Calculated properties

Calculations on Ag2SrBaGe6 (space group No. 38) with optB88-vdW yield a volume per atom of 24.1 Å3/atom. With r2SCAN, we obtain for NiSrTeO6 (space group No. 149) a minimum optical phonon frequency ω_min at the Γ point (imaginary modes negative) of 125.3 cm-1, a ⟨ε_∞⟩ of 4.741 and a directionally averaged long-wavelength refractive index of 2.177. Calculations on KLaIn2I5Cl (space group P1) with PET-MAD-S 1.6 (machine-learned potential) yield a formation enthalpy of -1.47 eV per atom. With LDA, we obtain for Pb3Si11 (space group No. 119) (remark: doubtful: it includes the strain energy of another functional's geometry) a formation enthalpy of 0.23 eV per atom. With MS-PBEl, we obtain for Ag3SeF2 (space group No. 71) (remark: doubtful: it includes the strain energy of another functional's geometry) a formation enthalpy of -0.60 eV per atom. Calculations on orthorhombic SiS2 (space group Ibam) (-2.25% uniaxial strain along [010]) with mTASK yield a calculated direct band gap of 4.896 eV. Calculations on BaNaSb (space group No. 129) (in the NaBaAs lattice) with r2SCAN yield a calculated bandgap energy of 0.41 eV. Calculations on Cd4PdSr (space group No. 187) (in the SrPdAg4 lattice) with r2SCAN yield an electrical resistivity at 300 K of 15.4 uOhm cm. Calculations on CoZr5 (space group No. 123) with EAM (force field) yield a single-crystal elastic constant C44 of 57.85 GPa, a Poisson's ratio (Voigt–Reuss–Hill average) of 0.351, an aggregate compressional wave velocity V_P of 4.655 km/s, a polycrystalline transverse sound velocity of 2.232 km/s and a θ_D^el of 272.0 K. Calculations on Pt3Ru (space group No. 123) with SCAN+rVV10 yield a near-Fermi-level density of states (DOS, window half-width ≈ 0.2 eV) of 1.122 states/eV per atom and a Fermi-surface average of v_F of 4.187 10⁵ m/s. Calculations on NiAs-type TiAs (space group No. 194) (applied [11-20]–[1-100] shear of +4.5%) with PBEsol yield a λ of 0.351 and an electron mean free path (EMFP) at 300 K of 3.643 nm. With r2SCAN+rVV10, we obtain for InNi6Ta (space group No. 187) a volume per atom of 12.1 Å3/atom. With LDA, we obtain for GaB3As3Sb (space group No. 156) a formation enthalpy of 0.16 eV per atom. Calculations on Ru2Si (space group No. 189) (in the Co2Si lattice) with r2SCAN yield a minimum optical phonon frequency ω_min at the Γ point (imaginary modes negative) of 153.3 cm-1. With LDA, we obtain for Cs2SiCl4Br2 (space group I4/mmm) (remark: without LO-TO splitting) a top zone-centre optical mode of 427 cm-1. Calculations on Al3Au5CuZr3 (space group No. 44) with EAM (force field) yield a compression modulus of 103 GPa. Calculations on HfMoCN (space group Pmn21) with PET-MAD-S 1.6 (machine-learned potential) yield a minimum optical phonon frequency ω_min at the Γ point (imaginary modes negative) of 101.0 cm-1. With PBEsol, we obtain for MgPb2Se3 (space group P-3m1) (+1.2% biaxial strain in the (0001) plane) a strain perpendicular to the (0001) plane of -1.197 %. Calculations on Ga2CuTi (space group No. 123) with r2SCAN+D3(BJ)-ATM yield a volume per atom of 14.1 Å3/atom. With SevenNet-l3i5 (machine-learned potential), we obtain for Cs5H4F (space group No. 166) a formation enthalpy of -0.66 eV per atom. With LDA (VWN), we obtain for full-Heusler GaCo2Hf ([111] axis strained uniaxially by -1%) a net magnetic moment μ of 0.20 Bohr magnetons per atom. Experimentally, unstrained GaCo2Hf (L2_1, Fm-3m) has a saturation moment per atom of 0.135 μB. With WC, we obtain for MoTa2Ti (space group No. 225) a calculated bandgap energy of 0.00 eV. With HSE06, we obtain for BeRb2Cs2As2 (space group No. 166) a single-crystal elastic constant C33 of 32.03 GPa, a single-crystal elastic constant C44 of 3.02 GPa, an ω_max(Γ) of the simulation cell of 775.6 cm-1, a Poisson's ratio (Voigt–Reuss–Hill average) of 0.331, an aggregate compressional wave velocity V_P of 2.487 km/s and a polycrystalline transverse sound velocity of 1.249 km/s. With PBEsol+SOC, we obtain for BeZnTe2 (space group P3m1) an electron effective mass m* of 0.35 m_0. With r2SCAN, we obtain for GaAl4 (space group No. 87) a calculated bandgap energy of 0.00 eV. Calculations on Ge3Ga3Sb3SeS2 (space group No. 157) ([11-20] axis strained uniaxially by -1%) with MACE-MPA-0+D3(BJ) (machine-learned potential) (remark: without LO-TO splitting) yield a top zone-centre optical mode of 245 cm-1. Calculations on Zn2Pt4Y3Ca (space group No. 5) with PBEsol yield a minimum optical phonon frequency ω_min at the Γ point (imaginary modes negative) of 75.37 cm-1. Calculations on InZn2Sb2 (space group No. 164) with PBEsol yield a minimum optical phonon frequency ω_min at the Γ point (imaginary modes negative) of 37.28 cm-1. Calculations on BN (space group Fmm2) (+5.4% shear strain between [001] and [010]) with r2SCAN+rVV10 (remark: without LO-TO splitting) yield a top zone-centre optical mode of 1372 cm-1. In experiments on unstrained BN (hexagonal, AA' stacking, P63/mmc), the highest zone-centre phonon is 1367 cm⁻¹ (infrared spectroscopy). Calculations on CdHe2SnF6 (space group No. 225) with SevenNet-l3i5 (machine-learned potential) (remark: without LO-TO splitting) yield a top zone-centre optical mode of 547 cm-1. Calculations on Zn6SeO5 (space group No. 157) with PET-MAD-S 1.6+D3(BJ) (machine-learned potential) yield an average lattice thermal conductivity at 300 K of 9.767 W/(m K), a phonon thermal conductivity κ_ph in the plane normal to c at 300 K of 9.595 W/(m K), a c-axis κ_lat at 300 K of 10.11 W/(m K) and a mean phonon thermal conductivity κ_ph at 300 K, excluding phonon-isotope scattering of 10.18 W/(m K). With PET-MAD-S 1.6 (machine-learned potential), we obtain for BaLa2Se3 (space group P-3m1) (remark: without LO-TO splitting) a top zone-centre optical mode of 170 cm-1.